First-principles data

With PBE+U, we obtain for orthorhombic LuYAl₂O₆ (Imm2) a calculated lowest direct bandgap of 4.510 eV. Calculations on rhombohedral Li₂SbNbO₆ (R3̄) with HSE yield a calculated lowest direct bandgap of 4.895 eV. Calculations on cinnabar-type HgSe (P3121) (+3% biaxial strain in the (10-10) plane) with GW (G₀W₀@PBE) yield a calculated lowest direct bandgap of 1.188 eV. In experiments on unstrained HgSe (F-43m), the band gap is 0.0 eV (zero-gap material). With r²SCAN, we obtain for monoclinic Mg₃CdZn₄O₈ (Pm) (+2.4% (001) biaxial strain) a calculated lowest direct bandgap of 1.812 eV. Calculations on tetragonal Cd₂ZnTe₃ (I4̄m2) (-1% (001) biaxial strain) with PW91 yield a calculated lowest direct bandgap of 0.657 eV. Calculations on trigonal Hf₃ZrS₃Se₅ (P3m1) ((0001) plane strained biaxially by +3.6%, remaining dimensions unchanged) with HSE06@PBE yield a calculated lowest direct bandgap of 2.196 eV. With GGA-PBEsol, we obtain for Pb3Ti2SnO9 (P4mm) (-2.4% biaxial strain in the (001) plane) a calculated lowest direct bandgap of 2.461 eV. With HSE06@PBE, we obtain for InAl2Sb3 (P3m1) a calculated lowest direct bandgap of 1.370 eV. Calculations on orthorhombic Cd₄HgSe₂Te₃ (Imm2) (+1% (100) biaxial strain) with r²SCAN yield a calculated lowest direct bandgap of 0.452 eV. With r2SCAN0, we obtain for orthorhombic WMoSTe₃ (Imm2) (-3% (010) biaxial strain) a calculated lowest direct bandgap of 1.666 eV. With optB86b-vdW, we obtain for trigonal InGa₃Se₃S (P3m1) (-0.8% (0001) biaxial strain) a calculated lowest direct bandgap of 0.832 eV. With HSE, we obtain for trigonal InGaN₂ (P3m1) a calculated lowest direct bandgap of 1.441 eV. In experiments on In0.5Ga0.5N (alloy, wurtzite, P63mc), the band gap is 1.75 eV (film, 295 K, optical absorption). Calculations on tetragonal InAlP₂ (P4̄m2) (uniaxial strain ε = +1% along [110]) with GW (G₀W₀@PBE) yield a calculated lowest direct bandgap of 2.247 eV. When Al0.5In0.5P (alloy, F-43m) is measured, the smallest direct gap is 2.69 eV (film, 5 K). Calculations on trigonal SnGe₂Te₃ (P3m1) with HSE yield a calculated lowest direct bandgap of 0.608 eV. Calculations on trigonal Zn₂Sc₂S₅ (P3̄m1) with DFT-LDA yield a calculated lowest direct bandgap of 1.579 eV. Calculations on trigonal WMo₃S₄Se₄ (P3m1) with WC yield a calculated lowest direct bandgap of 0.918 eV. With WC, we obtain for monoclinic Mg₆CdZnO₈ (P2/m) ((010) plane strained biaxially by +1.5%, remaining dimensions unchanged) a calculated lowest direct bandgap of 2.562 eV. Calculations on a 2D slab of zirconium disulfide (ZrS₂) with HSE06@PBE yield a calculated lowest direct bandgap of 2.873 eV. Calculations on hexagonal Al₂BN₃ (P6₃mc) (at a pressure of 8 GPa) with HSE06@PBE yield a calculated lowest direct bandgap of 6.349 eV. Calculations on Si2CN4 (Aea2) with GGA-PBEsol yield a calculated lowest direct bandgap of 4.311 eV. Calculations on TiSnSi2O8 (Pm) with r²SCAN yield a calculated lowest direct bandgap of 1.993 eV. Calculations on monoclinic Al₃As₂Sb (Cm) (+2% (001) biaxial strain) with DFT-LDA yield a calculated lowest direct bandgap of 1.175 eV. Calculations on Cd7S3Se2Te2 (Imm2) (-1% biaxial strain in the (010) plane) with PBE+D3(BJ) yield a calculated lowest direct bandgap of 0.421 eV. With GGA-PBEsol, we obtain for InAlN2 (P3m1) (+0.75% uniaxial strain along [1-100]) a calculated lowest direct bandgap of 0.910 eV. In experiments on Al0.5In0.5N (alloy, wurtzite, P63mc), the optical gap is 2.56 eV (film, sputtered on sapphire, degenerate n-type 10^20-10^21 cm-3, Burstein-Moss shifted). With SCAN, we obtain for trigonal lutetium scandate (LuScO₃) (P3m1) a calculated lowest direct bandgap of 4.439 eV. Calculations on orthorhombic TlGaSeTe (Fmmm) (uniaxial strain ε = +0.8% along [100]) with HSE06@PBE yield a calculated lowest direct bandgap of 0.654 eV. Calculations on monoclinic TiSi₂O₆ (C2) with HSE yield a calculated lowest direct bandgap of 6.012 eV. With GGA-PBE, we obtain for trigonal GaAlN₂ (P3m1) a calculated lowest direct bandgap of 2.598 eV. With HSE, we obtain for 33R-silicon carbide (uniaxial strain ε = -1.6% along [0001]) a calculated lowest direct bandgap of 4.125 eV. In experiments on unstrained SiC (cubic, F-43m), the smallest direct gap is 6.0 eV (300 K). With SCAN, we obtain for pseudobrookite magnesium dititanate (-1% (100) biaxial strain) a calculated lowest direct bandgap of 3.308 eV. Experiment gives unstrained MgTi2O5 (Cmcm) a band gap of 3.6 eV (298 K). Calculations on PbSi5N8 (Pm) (on the lattice of GeSi5N8) with GGA-PBE yield a calculated lowest direct bandgap of 2.011 eV. Calculations on monoclinic Pb₆S₃SeTe₂ (P2/m) (+3% (001) biaxial strain) with HSE06@PBE yield a calculated lowest direct bandgap of 0.521 eV.